Computed values

Formula; Space group; System; Theory; Volume per atom [Å^3/atom]; experiment
Al3GaN4; Pm-3m; at 4 GPa; revPBE; 9; -
Ge2Si3C5; R3m; -; r2SCAN meta-GGA; 11; -
ZnGaAlSe4; I-4; at 2 GPa; DFT (PBEsol); 23; -
Zn3P2O8; C2/c; -; MACE-MPA-0 (machine-learned potential); 14; volume 12.80 Å³/atom (diffraction)
CoPdNi2Si8; Cm; +1.6% biaxial strain in the (010) plane; MACE-MPA-0 (machine-learned potential); 14; -
Cd2Mn2SeTe3; Cm; -; DFT (PBEsol); 31; -
Rb2NiAs2; Cmcm; -; DFT (PBE); 30; -
In4AlSb5; R3m; -; DFT (PBE); 35; -
SnGeO4; Cmmm; -; MACE-MPA-0 (machine-learned potential); 11; -
cubic WO3; -; -; DFT (PBE); 14; WO3 (P21/c): volume 13.24 Å³/atom (diffraction)
LiBiO3; R-3c; -; DFT (PBEsol); 12; -
SnHfSiO6; P2; -; MACE-MPA-0 (machine-learned potential); 20; -
Pb3CoTa2O9; Cmm2; -; PBE+U; 14; -
NbVP2; Imm2; -4.5% biaxial strain in the (001) plane; DFT (PBE); 14; -
Ge3Si2; R3m; +3% biaxial strain in the (100) plane; GFN1-xTB (tight binding); 24; -
β-Si3N4; P6_3/m; +1.5% uniaxial strain along [0001]; DFT (PBE); 11; unstrained Si3N4 (P63/m): volume 10.39 Å³/atom (150 K, diffraction)
BaSrTi2O6; Amm2; +1.2% biaxial strain in the (001) plane; r2SCAN meta-GGA; 13; -
CSi11; Pmm2; -; DFT (PBE); 19; -
CaIn2; P6_3/mmc; -; DFT-LDA; 25; -
Ca3PSb; Pmm2; -0.75% biaxial strain in the (010) plane; DFT (PBE); 35; -
LaYPt4Si4; Cmmm; -0.5% uniaxial strain along [100]; PET-OMAD-S (machine-learned potential); 18; -
Sn4SSe7; P3m1; -; PBE+D3(BJ); 24; -
In2GaAlN4; P3m1; P3m1 order with 20% unlike pairs; GFN1-xTB (tight binding); 15; -
Li2TaOsO6; R3; +1.2% biaxial strain in the (0001) plane; PET-OMat-S (machine-learned potential); 11; -